ZrB [Pnma]
functional: HSE06
near-Fermi-level density of states (DOS, window half-width ≈ 0.2 eV): 0.398 states/eV per atom
G_VRH: 162.1 GPa
E_Hill: 378.8 GPa
Poisson's ratio from the Hill-averaged bulk and shear moduli: 0.168
longitudinal sound velocity v_l (polycrystalline): 8.033 km/s
transverse acoustic velocity v_T in polycrystalline form: 5.073 km/s

Ta₅W₄Ru [P4/mmm, tetragonal]
functional: PBEsol
formation energy: -0.17 eV per atom

TiPdNi₄ [F4̄3m, cubic], uniaxially strained by +2.4% along [001]
functional: PBEsol
volume per atom: 11.9 Å3/atom

Ga2SeS [R3m], +2% biaxial strain in the (0001) plane
functional: rev-vdW-DF2
effective mass of electrons: 0.12 mₑ

Ti₃Te₄ [R3̄m, rhombohedral]
functional: HSE06
largest single-site spin moment (m_max): 1.544 μB

Sc₂AlGaN₄ [Pm, monoclinic], at p = 5 GPa
functional: SCAN+rVV10
orientationally averaged effective hole mass (harmonic average): 0.438 mₑ

Ti2HfMoC4 [C2/m], +0.75% biaxial strain in the (001) plane
functional: r²SCAN
length of lattice vector a: 10.41 angstrom
length of lattice vector b: 3.144 angstrom
c: 5.382 angstrom
ρ_calc: 8.016 g/cm^3
mean NN distance: 2.178 angstrom
shortest Mo–X distance (X in the first shell): 2.193 angstrom

NpAu2Sn2 [I4/mmm]
functional: r²SCAN
remark: not the ground state
volume per atom: 24.0 Å3/atom

Zr3Pt2S7Se3 [P3m1]
functional: r²SCAN+D3(BJ)
remark: doubtful: the gap is so narrow that the bands may be inverted
effective mass of electrons: 0.69 mₑ

C2H9N5O7 [P-1]
functional: r²SCAN+D3(BJ)
remark: doubtful
length of lattice vector a: 3.611 angstrom
experiment: a = 3.713, b = 9.097, c = 12.626 Å (single crystal, 173 K, single-crystal X-ray diffraction, on the paper's own axes)

TaGeSe2 [P63/mmc]
functional: PBEsol
remark: without LO-TO splitting
highest phonon wavenumber at q = 0 (without LO–TO splitting): 287 cm⁻¹

Mg₂GeO₄ (magnesium orthogermanate) [I4/mmm, tetragonal]
functional: HSE06
volume per atom: 10.2 Å3/atom
experiment: Mg2GeO4 (Fd-3m): volume = 10.01 Å³/atom (diffraction)

CaLuSi₂ [Amm2, orthorhombic]
functional: PET-OMat-S (machine-learned potential)
volume per atom: 21.6 Å3/atom

TiCoAgAl [I4̄m2, tetragonal]
functional: PBEsol
near-Fermi-level density of states (DOS, window half-width ≈ 0.2 eV): 0.916 states/eV per atom
mean Fermi speed: 2.262 10⁵ m/s

IrTi₄Al₅ [P4/mmm, tetragonal]
functional: r²SCAN+SOC
near-Fermi-level density of states (DOS, window half-width ≈ 0.2 eV): 0.744 states/eV per atom

Ti₄RuAl₅ [P4/mmm, tetragonal]
functional: r²SCAN
computed band-gap energy: 0.00 eV